Calculated properties

At the DFT-r2SCAN level, SrAu4Ga2Sn [R-3m] shows an imaginary part of the interband dielectric function at 3 eV of 8.3 and an imaginary part of the interband dielectric function at 5 eV of 3.9.
According to DFT-r2SCAN, KZn2AsH2 [P21/m] has a shortest Zn–H bond length of 1.75 Å, a shortest Zn–As bond length of 2.52 Å and a shortest K–H bond length of 2.90 Å.
At the DFT-r2SCAN level, Li3Ce3HfS8 [R-3m] shows an average Li Bader charge of 0.91 e, an average Ce Bader charge of 1.87 e, an average Hf Bader charge of 2.28 e and an average S Bader charge of -1.33 e.
According to DFT-HSE06, Cs3BaSr2Cl9 [P-3m1] has a theoretical direct band gap of 6.30 eV and a theoretical SOC-corrected band gap of 6.19 eV.
According to r2SCAN+rVV10, CrTeS [P3m1] has a D(E_F) of 0.36 per eV per atom.
According to DFT-r2SCAN, Li4PdIrO6 [C2] has a V/N of 9 Å^3/atom.
At the DFT-r2SCAN level, BaAg2RuF8 [P2/m] shows an incompressibility of 42 GPa.
At the r2SCAN+rVV10 level, Er2YbSe4 [Pnma] shows an occupation n_5d per Er atom of 1.8, an occupation n_5d per Yb atom of 1.6, an occupation n_4f per Yb atom of 13.6, an occupied Yb 4f band center relative to the Fermi level of -0.09 eV, an occupation n_4p per Se atom of 4.6 and an occupied Se 4p band center relative to the Fermi level of -3.82 eV.
According to r2SCAN+U, Bi3Mn2O7 [Cm] has a V/N of 14 Å^3/atom.
According to DFT-r2SCAN, CaPd3Bi [Imma] has an average Ca Bader charge of 1.41 e, an average Pd Bader charge of -0.47 e and an average Bi Bader charge of 0.01 e.
According to r2SCAN+rVV10, Fr3RhCl6 [C2/m] has an occupation n_4d per Rh atom of 7.6, a band center ε_4d − E_VBM of occupied Rh states of -1.81 eV, an occupation n_3p per Cl atom of 5.6 and a band center ε_3p − E_VBM of occupied Cl states of -2.17 eV.
At the r2SCAN+rVV10 shifted to the HSE06 gap level, RbK4CuAs2 [P63/mmc] shows a theoretical optical absorption onset relative to E_g of 0.68 eV, an E_onset (direct absorption, α = 10/μm) of 2.19 eV, an α at 589 nm (direct transitions only) of 8.1 per μm and a photovoltaic efficiency limit of a 0.5 μm film from direct optical transitions of 18.2 %.
According to DFT-r2SCAN, Ca4Cu3Ag [Pmm2] has a product of resistivity and electron mean free path along the least favourable axis of 22.6 ×10⁻¹⁶ Ω m².
At the r2SCAN+rVV10 shifted to the HSE06 gap level, Rb3Sr2USe6 [C2/m] shows a n(589 nm, E ⊥ ab) of 2.28, a refractive index for 589 nm light polarised parallel to the b-axis of 2.38 and an a-axis refractive index at 589 nm of 2.38.
According to DFT-r2SCAN, Cr2Pd9Ag [P4/mmm] has an incompressibility of 165 GPa.
According to DFT-r2SCAN, Pt6Zn5In [Immm] has a stiffness matrix element C44 of 72.2 GPa, a stiffness matrix element C55 of 107 GPa and a stiffness matrix element C66 of 77.6 GPa.
According to DFT-r2SCAN, Ba2(O2)F2 [P21/c] has an electron density-of-states effective mass of 1.8 m_e, a conduction band effective density of states N_c at 300 K of 6.1e+19 cm^-3, an energy separation between the two lowest conduction bands of 0.28 eV, a hole effective mass of 4.4 m_e, a hole DOS mass m_dh of 6.2 m_e and a VB effective density of states at 300 K of 3.9e+20 cm^-3.
According to DFT-r2SCAN, ScZnGa6 [Cmmm] has an occupation n_3d per Sc atom of 2.1, an occupied Sc 3d band center relative to the Fermi level of -2.27 eV, an occupation n_3d per Zn atom of 9.9, an occupied Zn 3d band center relative to the Fermi level of -7.92 eV, an occupation n_4s per Ga atom of 1.2 and an occupied Ga 4s band center relative to the Fermi level of -6.06 eV.
According to DFT-r2SCAN, Y2CoSi [P21/m] has a product of resistivity and electron mean free path along the least favourable axis of 60.1 ×10⁻¹⁶ Ω m².
According to DFT-r2SCAN, Cs2ReF6 [Fm-3m] has a magnetic moment per atom of 0.0 μB per atom.
At the r2SCAN+rVV10 level, C4H13N3NiO6V2 [P-1] shows an occupation n_3d per V atom of 3.0, a band center ε_3d − E_VBM of occupied V states of -4.71 eV, an occupation n_2p per C atom of 2.9, a band center ε_2p − E_VBM of occupied C states of -5.93 eV, an occupation n_2p per O atom of 4.8 and a band center ε_2p − E_VBM of occupied O states of -3.84 eV.
According to DFT-r2SCAN, Rb2BrClF8 [Immm] has a shortest Cl–F bond length of 1.82 Å, a shortest Br–F bond length of 1.90 Å and a shortest Rb–F bond length of 2.87 Å.
According to DFT-r2SCAN, SiO2 [I4/mcm] has a V/N of 18 Å^3/atom. As measured, SiO2 (P3221) has a volume of 12.56 Å³/atom (diffraction).
According to r2SCAN+rVV10, Hg2(H2S)(SH) [P1] has an average QTAIM atomic volume of Hg of 30.2 Å3, an average QTAIM atomic volume of H of 6.7 Å3 and an average QTAIM atomic volume of S of 28.8 Å3.